Computed values

When Cd<sub>2</sub>Al intermetallic [No. 71] (on the lattice of Ag2Al) is calculated with DFT (r2SCAN), the mean nearest-neighbour (NN) spacing is 2.759 Å and the mean first-shell distance at the Cd site is 2.905 Å. When the rubidium potassium copper antimonide Rb<sub>3</sub>KCu<sub>2</sub>Sb<sub>2</sub> [No. 6] (-1.2% uniaxial strain along [100]) is calculated with DD-RSH-CAM, the calculated minimum direct energy gap is 2.072 eV. We ran DFT-PBEsol on MgRhCo2C [P4/mmm] and found that its V/N is 11.3 A^3/atom. When Ti<sub>2</sub>Ir intermetallic [No. 227] (on the lattice of Ti2Co) is calculated with DFT-PBEsol, the near-Fermi-level density of states (DOS, window half-width ≈ 0.4 eV) is 1.148 states/eV per atom. We ran DFT (LDA) on CaGe<sub>2</sub>P<sub>2</sub> [No. 166] (+1.6% biaxial strain in the (0001) plane) and found that its near-Fermi-level density of states (DOS, window half-width ≈ 0.2 eV) is 0.087 states/eV per atom. We ran WC on RhCuAl<sub>2</sub> intermetallic [No. 123] and found that its V/N is 13.2 A^3/atom. When the strontium tantalum selenide Sr<sub>6</sub>TaSe<sub>8</sub> [No. 225] is calculated with DFT (r2SCAN), the V/N is 31.4 A^3/atom. When the cobalt nickel silicide CoNi<sub>3</sub>Si<sub>4</sub> [No. 26] (-3% biaxial strain in the (001) plane) is calculated with DFT (r2SCAN), the unit cell dimension a is 6.294 Å, the cell length b is 5.490 Å, the unit cell dimension c is 5.284 Å, the mass per unit volume is 6.318 g/cm³, the mean nearest-neighbour (NN) spacing is 2.246 Å and the shortest Ni nearest-neighbour distance is 2.255 Å. When MnFe [P-6m2] (P-6m2 order with 64% unlike pairs) is calculated with rev-vdW-DF2 (remark: doubtful: it includes the strain energy of another functional's geometry), the formation enthalpy is 0.47 eV atom⁻¹. We ran mBJ on the yttrium gallium nitride Y<sub>5</sub>Ga<sub>3</sub>N<sub>8</sub> [No. 21] (on the lattice of Sc5Ga3N8) and found that its median optical transition energy E<sub>med</sub> is 7.765 eV. When the lithium chromium iron oxide Li<sub>4</sub>CrFe<sub>3</sub>O<sub>8</sub> [No. 10] (-0.8% biaxial strain in the (001) plane) is calculated with DFT-PBEsol (remark: doubtful), the energy relative to the unstrained structure is 1.432 meV atom⁻¹ and the average in-plane stress (σ<sub>xx</sub> + σ<sub>yy</sub>)/2 (tensile > 0) is -3.091 GPa. When the cesium magnesium tin sulfide Cs<sub>2</sub>MgSnS<sub>4</sub> [No. 121] is calculated with DFT (r2SCAN), the formation enthalpy is -1.22 eV atom⁻¹. We ran DFT-PBEsol on B2 PdIn (+3% biaxial strain in the (111) plane) and found that its V/N is 17.7 A^3/atom. When CsRb2MnO4 [I-42m] is calculated with TASK, the magnetic moment is 0.25 μ_B/atom. We ran DFT-PBEsol on the scandium gallium fluoride ScGaF<sub>6</sub> [No. 148] and found that its V/N is 13.9 A^3/atom. We ran rev-vdW-DF2 on LaFAt<sub>2</sub> [No. 160] (remark: without LO-TO splitting) and found that its ω<sub>max</sub>(Γ) is 248 cm⁻¹. When the copper mercury tin selenide Cu<sub>2</sub>HgSnSe<sub>4</sub> [No. 82] is calculated with DFT (r2SCAN), the V/N is 24.7 A^3/atom. Measurements on Cu2HgSnSe4 (I-42m) find a volume of 24.25 Å³/atom (diffraction). We ran hybrid DFT (HSE06) on the manganese gallium germanide Mn<sub>6</sub>GaGe [No. 187] and found that its magnetic moment is 3.16 μ_B/atom. We ran DFT-PBEsol on Cd3Hg3Se5Te [C2/m] and found that its near-Fermi-level density of states (DOS, window half-width ≈ 0.4 eV) is 0.356 states/eV per atom. We ran DFT (r2SCAN) on MnIrZn<sub>4</sub> intermetallic [No. 12] (+1.5% uniaxial strain along [100], other dimensions held) and found that its magnetic moment is 0.00 μ_B/atom. We ran HSE03 on ZrTiV<sub>3</sub>Ir intermetallic [No. 160] and found that its calculated VBM–CBM gap is 0.00 eV. When MgZrZn intermetallic [No. 129] is calculated with DFT (LDA) (remark: doubtful: it includes the strain energy of another functional's geometry), the formation enthalpy is -0.13 eV atom⁻¹. We ran rev-vdW-DF2 on Zr<sub>2</sub>Pt<sub>2</sub>Se<sub>5</sub>Te<sub>3</sub> [No. 6] (-1.6% uniaxial strain along [100]) and found that its near-Fermi-level density of states (DOS, window half-width ≈ 0.4 eV) is 0.278 states/eV per atom, its energy relative to the unstrained structure is 1.515 meV atom⁻¹ and its σ<sub>uniaxial</sub> (tensile > 0) is -1.211 GPa. We ran rigid-ion Morse (force field) on rutile GeO2 [P42/mnm] and found that its G<sub>Hill</sub> is 164.3 GPa, its aggregate Young's modulus Y (VRH) is 412.6 GPa, its c<sub>11</sub> is 435.2 GPa, its c<sub>12</sub> is 184.1 GPa, its c<sub>13</sub> is 184.5 GPa and its c<sub>33</sub> is 576.9 GPa. As measured, GeO2 (P42/mnm) has a shear modulus of 150.9 GPa (rutile, 293 K, Hill average of single-crystal elastic constants, ultrasonic pulse), a Young's modulus of 378 GPa (tetragonal, isotropic average), a C11 of 337.2 GPa (single crystal, ultrasonics), a C12 of 188.2 GPa (rutile structure, 298 K), a C13 of 187.4 GPa (rutile structure, 298 K) and a C33 of 599.4 GPa (rutile structure, 298 K). We ran DFT (r2SCAN) on the zinc titanium oxide Zn<sub>2</sub>TiO<sub>4</sub> [No. 95] (-1.5% biaxial strain in the (001) plane) and found that its V/N is 10.7 A^3/atom. Experiment gives unstrained Zn2TiO4 (P4322) a volume of 10.81 Å³/atom (diffraction). When CePd2Al3In5 intermetallic [Cm] (biaxially strained by +1.5% in the (100) plane) is calculated with HISS, the near-Fermi-level density of states (DOS, window half-width ≈ 0.4 eV) is 0.204 states/eV per atom, the near-E<sub>F</sub> spin polarization is 0.12 % and the maximum site-projected spin moment is 1.016 μ_B. When TaIr<sub>2</sub>Al<sub>5</sub> intermetallic [No. 139] (on the lattice of TaCo2Al5) is calculated with hybrid DFT (HSE06), the compression modulus is 261 GPa. When Ge<sub>3</sub>Si<sub>5</sub> [No. 42] is calculated with DFT-PBEsol, the formation enthalpy is 0.01 eV atom⁻¹. When the gold tin antimonide AuSnSb [No. 216] is calculated with DFT-PBEsol, the formation enthalpy is -0.07 eV atom⁻¹. We ran DFT (r2SCAN) on the manganese selenide Mn<sub>3</sub>Se<sub>4</sub> [No. 176] (spins alternating (0001) planes) and found that its near-Fermi-level density of states (DOS, window half-width ≈ 0.4 eV) is 0.487 states/eV per atom, its maximum site-projected spin moment is 4.020 μ_B and its energy relative to the FM-initialized state is -10.60 meV per Mn atom. We ran PBEsol+DMFT on the hafnium titanium phosphide Hf<sub>3</sub>TiP<sub>4</sub> [No. 187] and found that its long-time d-shell moment in the paramagnet (maximum over sites) is 0.095 μ_B, its maximum short-time (τ = 0) d-shell moment is 1.601 μ_B and its ratio of the quasiparticle effective mass to the band mass is 1.067. When the niobium cobalt nickel silicide NbCo<sub>2</sub>NiSi<sub>5</sub> [No. 156] (on the lattice of HfCo2NiSi5) is calculated with DFT-PBEsol, the near-Fermi-level density of states (DOS, window half-width ≈ 0.2 eV) is 0.256 states/eV per atom.